HSE06 run on Ir8Mn (space group I4/mmm) finished: calculated bandgap energy = 0.00 eV
HSE06 run on BaBeO4Si (space group Cm) finished: calculated bandgap energy = 6.33 eV
mTASK run on hexagonal InN, -4.5% equibiaxial strain in (10-10) finished: calculated bandgap energy = 0.43 eV; vs measured: unstrained InN (P63mc): band gap 0.7 eV (300 K, direct)
HSE06 run on AlB2GaIn2N6 (space group P1) finished: calculated bandgap energy = 2.77 eV
HSE12s run on LuSi2SrZn2 (space group P-3m1), fixed SrLaZn2Si2 cell finished: calculated bandgap energy = 0.00 eV
CAM-B3LYP run on FLaSe (space group R-3m) finished: calculated bandgap energy = 5.92 eV; vs measured: FLaSe (P4/nmm): band gap 2.3 eV (powder, diffuse reflectance)
LDA run on Ag7Al (space group Fm-3m) finished: calculated bandgap energy = 0.00 eV
r2SCAN run on HfRh6Ta (space group P4/mmm) finished: calculated bandgap energy = 0.00 eV
vdW-DF3-opt2 run on ordered Mg0.8Zn0.2O (space group I4/m), +1.5% equibiaxial strain in (100) finished: calculated bandgap energy = 3.28 eV
HSE06 run on BeS2Zn (space group P3m1), [1-100] axis strained uniaxially by -2% finished: calculated bandgap energy = 3.98 eV
PBEsol run on BaF8Pb3 (space group Pm-3m) finished: calculated bandgap energy = 4.47 eV
HSE06 run on CaSbSn2 (space group P4/mmm), -1.5% equibiaxial strain in (001) finished: calculated bandgap energy = 0.00 eV